Computed values

- O2BrF in Cc: DD-RSH-CAM calculated smallest direct gap 7.100 eV
- Br2GeSeSr4 in P2/m, No. 10, fixed Sr4GeSeI2 cell: PBE0 calculated smallest direct gap 1.040 eV, median energy of the optical transitions 4.691 eV
- CdZrF6 (cadmium hexafluorozirconate) in Cmme, No. 67: HSE06 calculated smallest direct gap 7.473 eV, median energy of the optical transitions 13.13 eV
- LiAlSnSe4 in I-4: r2SCAN calculated smallest direct gap 2.113 eV
- Mg3Zn3S4Se2 in P3m1, +2% uniaxial strain along [1-100], other dimensions held: r2SCAN50 calculated smallest direct gap 5.581 eV
- C18H14O2Se2 in P-1, No. 2, (010) in-plane biaxial strain of -0.75%: r2SCAN+D3(BJ) calculated smallest direct gap 1.084 eV
- CTe2 in Pbcn: HSE06+D3 calculated smallest direct gap 1.608 eV, hole mass (harmonic mean over directions) 0.494 m_e
- C4H9PO4S in Pc, No. 7, uniaxial ε_[001] = +3%, ε⊥ = 0: r2SCAN0 calculated smallest direct gap 6.471 eV
- K2Ti4O9 (potassium tetratitanate) in C2/m, No. 12, uniaxial [010] strain of +1.2%: r2SCAN calculated smallest direct gap 3.617 eV; vs measured: unstrained K2Ti4O9 (C2/m): band gap = 3.54 eV (optical absorption edge)
- CaO6SeTi in P312, No. 149, fixed CaGeSeO6 cell: WC calculated smallest direct gap 2.370 eV
- zinc metasilicate ilmenite: HSE12 calculated smallest direct gap 6.710 eV
- Ga5InSe3Te3 in Cm, No. 8, (001) in-plane biaxial strain of -0.5%: HSE06+D3(BJ) calculated smallest direct gap 1.677 eV
- cubic aluminum nitride in F-43m, No. 216, +3% shear, axes [110] and [001]: DD-RSH-CAM calculated smallest direct gap 6.163 eV; vs measured: AlN (F-43m): smallest direct gap = 5.93 eV (film, spectroscopic ellipsometry)
- Ge2HfO8Ti in I-4, No. 82, under biaxial strain of +1.6% in the (001) plane, other dimensions fixed: HSE06 calculated smallest direct gap 4.170 eV, median energy of the optical transitions 9.240 eV
- Cl4GaHg in P-1, No. 2, uniaxial [100] strain of +1.2%: r2SCAN+D3(BJ) calculated smallest direct gap 3.240 eV
- BeGe2HgP4 in I-4, No. 82: HSEsol calculated smallest direct gap 1.821 eV